First-principles data

DFT-r2SCAN gives Al2InZr [#123] a room-temperature resistivity of 16 μΩ·cm.
DFT-r2SCAN gives Mo3Nb2Ta [#38] a room-temperature resistivity of 7 μΩ·cm.
DFT-PBEsol gives Ru2W2CN [#6] a room-temperature resistivity of 55 μΩ·cm.
DFT-r2SCAN predicts that L12 Al3Y [#221] has a room-temperature resistivity of 8 μΩ·cm.
DFT-PBEsol predicts that InAu3 [#221] has a room-temperature resistivity of 13 μΩ·cm.
DFT-r2SCAN predicts that CuSrSi3 [#107] has a room-temperature resistivity of 15 μΩ·cm.
DFT-r2SCAN gives ordered Zr0.25Ti0.75Zn [#99] a room-temperature resistivity of 50 μΩ·cm.
DFT-r2SCAN predicts that SnPtZn [#216] has a room-temperature resistivity of 8 μΩ·cm.
DFT-r2SCAN predicts that Al9NbTi2 [#69] has a room-temperature resistivity of 15 μΩ·cm.
DFT-r2SCAN gives Ga3La [#59] a room-temperature resistivity of 33 μΩ·cm.
DFT-PBEsol predicts that Ni2TiGe [#194] (at the lattice parameters of ZrNi2Ge) has a room-temperature resistivity of 53 μΩ·cm.
DFT-PBEsol predicts that Zr2N [P42/mnm] has a room-temperature resistivity of 23 μΩ·cm.
DFT-r2SCAN gives NbWC [P4/nmm] a room-temperature resistivity of 29 μΩ·cm.
DFT-PBEsol predicts that InAg2 [#63] has a room-temperature resistivity of 6 μΩ·cm.
DFT-PBEsol gives ZnVZr2 [#123] (remark: doubtful) a room-temperature resistivity of 66 μΩ·cm.
DFT-PBEsol predicts that MoTaNb2 [#225] has a room-temperature resistivity of 10 μΩ·cm.
DFT-r2SCAN gives YZn2 [#227] a room-temperature resistivity of 35 μΩ·cm.
DFT-PBEsol gives TaHfCSb [#187] a room-temperature resistivity of 22 μΩ·cm.
DFT-PBEsol gives ZnGaNi2 [#194] a room-temperature resistivity of 10 μΩ·cm.
DFT-PBEsol gives cubic LuH2 a room-temperature resistivity of 12 μΩ·cm. Measurements on it find a resistivity of 9.3 μΩ cm (cubic fluorite, 295 K, four-probe resistivity).
DFT-r2SCAN predicts that ZrLaN2 [#166] has a room-temperature resistivity of 21 μΩ·cm.
DFT-r2SCAN predicts that NbHfY2Si2 [#115] (at the lattice parameters of Y2TaNbSi2) has a room-temperature resistivity of 65 μΩ·cm.
DFT-r2SCAN gives ordered Ta0.25Nb0.75Mo [#47] a room-temperature resistivity of 5 μΩ·cm.
DFT-PBEsol gives MgIr2ZnGa2 [P-3m1] a room-temperature resistivity of 21 μΩ·cm.
DFT-r2SCAN predicts that HfNbN2 [Pmm2] has a room-temperature resistivity of 38 μΩ·cm.
DFT-r2SCAN gives GaAuCaBa [#160] (at the lattice parameters of BaCaIrGa) a room-temperature resistivity of 128 μΩ·cm.
DFT-PBEsol gives NbZrSiC [#186] (at the lattice parameters of ZrNbAlC) a room-temperature resistivity of 26 μΩ·cm.
DFT-PBEsol predicts that Al2InZnSr [#44] has a room-temperature resistivity of 12 μΩ·cm.
DFT-PBEsol gives AgY3Mg2 [#123] (at the lattice parameters of Mg2Sc3Ag) a room-temperature resistivity of 44 μΩ·cm.
DFT-PBEsol predicts that NiIrMo2 [#123] has a room-temperature resistivity of 13 μΩ·cm.
DFT-r2SCAN predicts that Zn5Ni4Pd [#123] has a room-temperature resistivity of 5 μΩ·cm.
DFT-r2SCAN predicts that NiTaSi [#216] (biaxially strained by -1% in the (001) plane) (remark: doubtful) has a room-temperature resistivity of 71 μΩ·cm.